DFT results

tantalum tungsten nitride (Ta2WN3) [#143] by GGA-PBEsol => ΔHf -1.02 eV per atom
calcium aluminum titanium oxide (CaAl2TiO6) [#155] by GGA-PBE => calculated lowest direct band-gap energy E_dir 2.174 eV
hafnium titanium aluminum nitride (Hf2Ti2AlN3) [#194], +1% equibiaxial strain in (0001) by PET-MAD-S 1.6 (machine-learned potential) => strain energy Es 2.510 meV per atom, mean in-plane stress σ∥ (positive = tensile) 3.168 GPa
CdHgSeTe [Pmm2] by LDA => mean atomic volume 30.1 Å^3/atom
Mn-Ag-Ni compound Mn2Ag3Ni3 [#115] by LDA (remark: doubtful) => density of electronic states g(E) within roughly 0.2 eV on either side of the Fermi level 0.254 states/eV per atom, electron spin polarization in an energy window around EF 43.58 %
lead cadmium selenide (Pb3Cd2Se5) [#12], +1% equibiaxial strain in (001) by HSE06@PBE => calculated energy band gap 0.91 eV
Lu4Ti3O12 [R-3], at 8 GPa by r²SCAN => calculated lowest direct band-gap energy E_dir 3.167 eV
BaMg2Bi2 [P-3m1] by HSE06@PBE => calculated lowest direct band-gap energy E_dir 1.194 eV
TiSi2O6 [C222], -0.75% biaxial strain in the (100) plane by optB88-vdW => orientationally averaged effective hole mass (harmonic average) 2.005 mₑ, strain energy Es 0.879 meV per atom, mean in-plane stress σ∥ (positive = tensile) -1.168 GPa
hafnium vanadium sulfide (HfVS4) [#12], magnetic moments reversed on every other (010) plane by GGA-PBE => net magnetic moment μ 0.00 μB/atom
indium fluoride (InF3) [#164] by GW (G₀W₀@PBE) => calculated lowest direct band-gap energy E_dir 6.725 eV; vs experimental value: InF3 (R-3c): band gap = 8.2 eV
Ge4SSeTe2, two-dimensional (2D) nanosheet, biaxial strain ε∥ = +1% by rev-vdW-DF2 => E_vac − E_CBM 3.94 eV
tungsten molybdenum sulfide (WMoS4) [#187] by optB88-vdW => mean atomic volume 18.5 Å^3/atom
CaS [P63/mmc] by revPBE+D3(BJ) => calculated energy band gap 2.80 eV; vs experimental value: CaS (Fm-3m): band gap = 4.41 eV
nickel platinum silicide (NiPt3Si4) [#6] by MACE-MPA-0 (machine-learned potential) => mean atomic volume 14.5 Å^3/atom
potassium antimonide (KSb2) [#227] by PET-OMAD-S (machine-learned potential) => mean atomic volume 30.8 Å^3/atom
Ni-Ag-Al compound Ni3Ag3Al2 [#25] by GGA-PBEsol => calculated energy band gap 0.00 eV
Mn-Co-Ni compound Mn3Co2Ni7 [#10], +1.6% equibiaxial strain in (001), other strain components zero by GGA-PBEsol => net magnetic moment μ 1.19 μB/atom
Ga3B2P5 [#160] by PET-OMAD-S (machine-learned potential) => mean atomic volume 16.5 Å^3/atom
MoSSe, sheet, +1.5% uniaxial strain in its plane, at right angles to a shortest lattice vector by GFN1-xTB (tight binding) => effective mass of electrons 0.56 mₑ
lanthanum yttrium scandium oxide (LaY2ScO6) [#156] by HSEsol => calculated lowest direct band-gap energy E_dir 5.278 eV
CuCoSeTe, two-dimensional (2D) nanosheet by GGA-PBE (remark: doubtful) => vacuum work function 4.63 eV
CsCl-type RuTa by PET-OMAD-S (machine-learned potential) (remark: doubtful: the cell is unstable against strain in DFT) => bulk modulus K 260 GPa
K2Na2H4SeS3 [Cm], +4.5% shear strain between [100] and [010] by PET-OMAD-S+D3(BJ) (machine-learned potential) => strain energy Es 2.888 meV per atom, σ_shear 0.950 GPa
LaZnSbO [#129] by SevenNet-0+D3(BJ) (machine-learned potential) => stiffness matrix element C44 24.55 GPa, Poisson's ratio (Voigt–Reuss–Hill average) 0.327, speed of sound (longitudinal, polycrystalline) 3.639 km s⁻¹, polycrystalline transverse sound velocity 1.846 km s⁻¹, elastic Debye temperature θD 223.9 K
K2PdC2 [P-3m1] by GGA-PBEsol (remark: without LO-TO splitting) => maximum zone-center phonon frequency (no LO-TO splitting) 1830 cm-1; vs experimental value: highest zone-centre phonon = 1850 cm⁻¹ (powder, Raman)
AuIn [P4/mmm] by GGA-PBEsol => lowest optical phonon frequency at Γ (imaginary shown as negative) 61.33 cm-1
CuMnO2 [P-1] by GGA-PBEsol => a 2.845 angstrom, b 3.084 angstrom, lattice constant c 5.867 angstrom, crystal density 5.595 g/cm³, mean nearest-neighbor separation 1.845 angstrom, shortest Cu–neighbor distance in the first coordination shell 1.824 angstrom; vs experimental value: a = 5.575, b = 2.88, c = 5.893 Å (triclinic distorted delafossite, C-1 setting, 2 K, neutron powder diffraction, on the paper's own axes); CuMnO2 (crednerite, C2/m): density = 5380 kg/m³
tin platinum telluride (SnPtTe4) [#12] by optB88-vdW (remark: without LO-TO splitting) => maximum zone-center phonon frequency (no LO-TO splitting) 153 cm-1
indium aluminum arsenide (In2Al5As7) [#119] by SCAN => calculated lowest direct band-gap energy E_dir 1.488 eV
tetragonal LaOBiS2, uniaxial strain ε = +1.5% along [110] by PBE+D3(BJ) => orientationally averaged effective hole mass (harmonic average) 1.788 mₑ, strain energy Es 2.225 meV per atom, applied uniaxial stress (σ > 0 for tension) 2.081 GPa
Li2O3 [C2/m] by GGA-PBE => average O-site bond length (first coordination sphere) 1.861 angstrom